Computed values

Q: What does PBE give for L10 PtCo in P4/mmm (remark: not the ground state)?
A: The magnetization M is 0.00 μ_B/atom.
Experimentally, it has a net moment of 1.2 μB/atom.

Q: What does rev-vdW-DF2 give for Mn3Ni3AsP2 in P-6 (+2.4% biaxial strain in the (0001) plane, other dimensions held)?
A: The magnetization M is 0.78 μ_B/atom.

Q: What does PBE give for Fe2ScIn3S8 in R-3m (+0.75% biaxial strain in the (0001) plane)?
A: The magnetization M is 0.57 μ_B/atom.

Q: What does PBE give for Ga₁₆Co₃Lu₄ in P4/mmm, no. 123?
A: The magnetization M is 0.00 μ_B/atom.